Computed values

Eu2Hg6Al (No. 12); PBE+U; maximum local spin moment: 6.760 Bohr magnetons
HfTi4Cr2N7 (No. 160); DFT-PBE (remark: doubtful); maximum local spin moment: 2.094 Bohr magnetons
MgNi2O4 (No. 70), in the MgMn2O4 lattice; SCAN; maximum local spin moment: 0.956 Bohr magnetons
CdCl2-type CoCl2; DFT-r2SCAN; maximum local spin moment: 2.618 Bohr magnetons [experimental value: ordered moment = 3.1 μB (rhombohedral, for Co, neutron diffraction)]
La7Fe4Ni12 (No. 121); DFT-PBE; maximum local spin moment: 2.270 Bohr magnetons
Rb3PtMnO4 (Cmcm); DFT-r2SCAN; maximum local spin moment: 3.590 Bohr magnetons
rhombohedral BiFeO3; DFT-HSE06 (remark: not the ground state); maximum local spin moment: 4.226 Bohr magnetons [experimental value: ordered moment = 3.9 μB (for Fe, give or take 0.2, including the spin that spreads onto neighbouring oxygen, at 5 K, by inelastic neutron scattering, on a single crystal)]
Ba3PbMn4O12 (P-3m1); DFT-HSE06 (remark: not the ground state); maximum local spin moment: 3.033 Bohr magnetons
VS2, freestanding sheet, uniaxial Δa/a_0 = -1.5%, with a the shortest lattice vector; DFT-PBE; maximum local spin moment: 0.922 Bohr magnetons; strain energy per atom: 2.060 meV per atom; uniaxial stress (tension positive): -1.452 N/m
Ba2LaRuO6 (No. 2), +2% uniaxial strain parallel to [100]; LAK; maximum local spin moment: 2.111 Bohr magnetons; strain energy per atom: 0.362 meV per atom; longitudinal stress in uniaxial tension (+) or compression (−): 1.123 GPa [experimental value: unstrained Ba2LaRuO6 (P-1): ordered moment = 1.96 μB (powder, for Ru, neutron diffraction)]
K2Mn6O7 (No. 136); PBE+U; maximum local spin moment: 4.560 Bohr magnetons
MnS (No. 36); vdW-DF-cx; maximum local spin moment: 4.079 Bohr magnetons [experimental value: MnS (α, Fm-3m): ordered moment = 5 μB (for Mn, 4.2 K)]
Cs2RbMn2F9 (P63/mmc); DFT-r2SCAN; maximum local spin moment: 3.770 Bohr magnetons
BaCo2Sb2 (No. 129); DFT-PBE; maximum local spin moment: 0.880 Bohr magnetons
LiMnCO4 (Pnma); DFT-r2SCAN; maximum local spin moment: 3.740 Bohr magnetons
CdMnO3 (I4/mcm); DFT-r2SCAN; maximum local spin moment: 2.766 Bohr magnetons
CoSe (P63/mmc); DFT-PBE (remark: doubtful); maximum local spin moment: 0.179 Bohr magnetons
MgNi3C2 (No. 181); DFT-PBE; maximum local spin moment: 0.000 Bohr magnetons
Mn3ZnTe4 (P-43m); DFT-r2SCAN; maximum local spin moment: 4.453 Bohr magnetons
Heusler Co2MnSi (Fm-3m); DFT (LDA); maximum local spin moment: 2.841 Bohr magnetons [experimental value: ordered moment = 3.6 μB (L21, for Mn)]
Ti4V4CN7 (No. 38); DFT-PBEsol (remark: doubtful); maximum local spin moment: 0.569 Bohr magnetons
InCoO2 (No. 92); PBE+U; maximum local spin moment: 2.640 Bohr magnetons
Li6NiCl8 (No. 225); DFT (LDA); maximum local spin moment: 1.376 Bohr magnetons
Ag2CoCrF7 (No. 74); PBE+U; maximum local spin moment: 2.940 Bohr magnetons